DFT results

Within GLLB-SC, a sheet of 6H-PbI2 (3 ML) is found to have a calculated lowest direct band-gap energy E_dir of 3.949 eV. Measurements on PbI2 (R-3m) find a band gap of 2.8 eV (film, 2 layers, scanning tunnelling spectroscopy).

a (010)-oriented Cd4ZnSeTe4 surface in Cm, #8 (8.9 Å slab) was studied in HSE, where its calculated lowest direct band-gap energy E_dir equals 2.249 eV.

Within MS1, a (11-20)-oriented InSn2Te3 surface in P-3m1, #164 (8.8 Å slab) is found to have a calculated lowest direct band-gap energy E_dir of 0.547 eV.

Within N12-SX, KNaC2 in Pnma is found to have a calculated lowest direct band-gap energy E_dir of 5.666 eV.

Within HSE, a (100)-oriented In3NP2 surface in Imm2, #44 (7.9 Å slab) is found to have a calculated lowest direct band-gap energy E_dir of 1.711 eV.

Mg2PbF6 in P-31m, #162 was studied in GGA-PBEsol, where its calculated lowest direct band-gap energy E_dir equals 5.146 eV.

AgGaTe2 in P2_1/c, #14 was studied in HSE, where its calculated lowest direct band-gap energy E_dir equals 1.303 eV. When AgGaTe2 (chalcopyrite, I-42d) is measured, the band gap is 1.32 eV (direct).

a (100)-oriented ordered Ge0.25Si0.75 surface in Pmmn, #59 (H-terminated 11.7 Å slab) was studied in HSE, where its calculated lowest direct band-gap energy E_dir equals 1.565 eV.

A sheet of LiCN4H2O in P-1, #2 (1L) was studied in r2SCAN+D4, where its calculated lowest direct band-gap energy E_dir equals 4.698 eV.

a (100)-oriented CuHg2BS4 surface in I-4, #82 (10.9 Å slab) was studied in HSE12+SOC, where its calculated lowest direct band-gap energy E_dir equals 1.843 eV.

A (010) film of TlF (ca. 9 Å thick) was studied in LDA, where its calculated lowest direct band-gap energy E_dir equals 3.359 eV.

Within HSE, a (100)-oriented CuGa2AsSe2 surface in Cmc2_1, #36 (11.9 Å slab) is found to have a calculated lowest direct band-gap energy E_dir of 1.300 eV.

Within HSE, a (001)-oriented RbNaMgO2 surface in C2/c, #15 (4.6 Å slab) is found to have a calculated lowest direct band-gap energy E_dir of 2.613 eV.

a (11-20)-oriented Na3LaCl6 surface in R-3, #148 (3.5 Å slab) was studied in HSE, where its calculated lowest direct band-gap energy E_dir equals 5.662 eV.

Within HSE, the (100) surface of FrLiPo in P4/nmm (15.4 Å film) is found to have a calculated lowest direct band-gap energy E_dir of 1.920 eV.

AuGaS2 in R-3m, #166 was studied in HSE, where its calculated lowest direct band-gap energy E_dir equals 2.464 eV.

A sheet of La2GeI2 in R-3m, #166 (3 ML) was studied in HSE, where its calculated lowest direct band-gap energy E_dir equals 0.787 eV.

A sheet of CoAsO4 in C2/m, #12 (2 ML) was studied in HSE06+D3, where its calculated lowest direct band-gap energy E_dir equals 4.510 eV.

a (010)-oriented Al5P2As2Sb surface in Cm, #8 (6.0 Å slab) was studied in HSE12s, where its calculated lowest direct band-gap energy E_dir equals 0.918 eV.

Within HISS, a (10-10)-oriented In2AlAs3 surface in P6_3mc, #186 (10.9 Å slab) is found to have a calculated lowest direct band-gap energy E_dir of 1.737 eV.

a (11-20)-oriented ordered In0.8Ga0.2As surface in R3m, #160 (4.2 Å slab) was studied in LAK, where its calculated lowest direct band-gap energy E_dir equals 1.995 eV. When In0.8Ga0.2As (alloy, F-43m) is measured, the band gap is 0.51 eV (film, 300 K, direct, epitaxial single crystal on (100) GaAs, n = 1e17 to 1e18 cm-3, electroreflectance).

a (010)-oriented KCNSe surface in P2_1/c, #14 (3.7 Å slab) was studied in HSE, where its calculated lowest direct band-gap energy E_dir equals 4.464 eV.

A sheet of LaH2Cl in R-3m (1 layer) was studied in LDA, where its calculated lowest direct band-gap energy E_dir equals 2.583 eV.

a (100)-oriented NaO2Cl surface in C2/c, #15 (5.8 Å slab) was studied in HSE, where its calculated lowest direct band-gap energy E_dir equals 4.963 eV.